The (103) face of In$_{2}$Mg (I4/mmm) was studied in DFT (r2SCAN) (remark: on (103), next to In and Mg), where its DFT-r2SCAN reaction barrier for H$_{2}$ dissociation starting from the free molecule and clean surface equals 1.109 eV, its dissociative chemisorption energy of H$_{2}$ with fragments on neighbouring sites at the r²SCAN level equals 0.54 eV and its transition-state energy E$_{TS}$ for dissociative adsorption of H$_{2}$ (r²SCAN) equals 1.11 eV.

Within hybrid DFT (HSE06), Au$_{2}$CdSiO$_{4}$ (I$\bar{4}$) is found to have a computed smallest direct band-gap energy E$_{g}$,dir of 1.18 eV, a computed band gap with SOC of 0.47 eV, a D$_{calc}$ of 9.10 g/cm^3 and an energy relative to competing phases of 411 meV/atom.

Experimentally, PbSb2O6 (P-31m) has a refractive index of 1.92 (at 589 nm, along c, immersion in Cargille liquids). PbSb2O6 (P-31m) (wavelength: 254) was studied in HSE06 with independent particles, at long wavelengths, where its independent-particle refractive index n(λ → ∞) from the HSE06 band structure equals 1.94 and its long-wavelength birefringence in the independent-particle approximation with HSE06 bands equals 0.007.

Within DFT (r2SCAN), HfPd5Si (P4/mmm) is found to have an E$_{ad}$ of H using r²SCAN of -0.43 eV, an E$_{ad}$ of O using r²SCAN of -0.01 eV and a r2SCAN adsorption energy of H relative to that of O of -0.42 eV.

Within r2SCAN+rVV10, Sn$_{2}$Zn$_{2}$SbAs$_{3}$ (C2) is found to have a computed bandgap energy of 0.17 eV.

Within r2SCAN+rVV10, Bi$_{2}$TeS$_{2}$ (R3m) is found to have a vacuum potential step across an isolated monolayer of 0.87 eV.

As measured, Ga2Se3 (phase not stated) has a cohesive energy of 3.37 eV per atom (heats of formation). beta-Ga$_{2}$Se$_{3}$ was studied in r2SCAN+rVV10, where its D$_{calc}$ equals 5.08 g/cm^3, its energy relative to competing phases equals -24 meV/atom and its E$_{coh}$ equals 3.53 eV/atom.

Al$_{4}$GaSb$_{5}$ (Imm2) was studied in hybrid DFT (HSE06), where its enthalpy of formation equals -0.28 eV/atom.

Within RPBE, Ga$_{13}$Co$_{4}$ (C2/m) (remark: +0.27 eV on another face) is found to have a DFT-RPBE adsorption energy E$_{ads}$ of N of 0.54 eV.

TaNbTe4 (P1) was studied in r2SCAN+D4, where its volume per atom equals 27.0 Å³ per atom.

Ti$_{8}$Al$_{7}$ScN$_{16}$ (P$\bar{1}$) was studied in DFT (r2SCAN), where its enthalpy of formation equals -1.61 eV/atom.

CdCuAgSiSe$_{4}$ (I$\bar{4}$) was studied in DFT (r2SCAN), where its donor level depth E$_{C}$ − E$_{D}$ (hydrogenic model) equals 12.5 meV, its effective donor Bohr radius a$_{D}$ equals 52.2 Å and its static dielectric constant for point-charge screening equals 11.1.

Experiment gives GaAgSe2 (I-42d) a band gap of 1.8 eV (chalcopyrite, 298 K, direct). chalcopyrite GaAgSe$_{2}$ was studied in an optimally tuned hybrid with spin-orbit coupling, where its computed bandgap energy equals 1.67 eV.

The (301) face of Ti$_{3}$Y$_{2}$O$_{9}$ (Pnma) was studied in DFT (r2SCAN), where its specific surface energy equals 1.30 J/m2.

Within DFT (r2SCAN), Ti$_{8}$Zr$_{8}$Sb$_{8}$O (Cm) (no spin) is found to have an enthalpy of formation of -0.88 eV/atom.

An interstitial oxygen atom (O$_{i}$) in β-As$_{2}$Te$_{3}$ (R$\bar{3}$m) was studied in the study of a defect (r2SCAN+rVV10, against HSE06's band edges), where its defect formation enthalpy at mid-gap E$_{F}$ under the growth conditions most favourable to the defect equals 1.28 eV and its interstitial E$_{f}$ at E$_{F}$ = E$_{g}$/2 (elemental chemical potential) equals -0.88 eV.